[PBE] LaCr2P2 (space group Pmmn): ΔH_f = -0.6 eV atom⁻¹
[SevenNet-0 (machine-learned potential)] hexagonal CdTe, -1% biaxial strain in the (0001) plane (remark: without LO-TO splitting): highest-frequency Γ mode without LO–TO splitting = 131 1/cm; vs experiment: unstrained CdTe (F-43m): highest zone-centre phonon 141 cm⁻¹ (Raman scattering)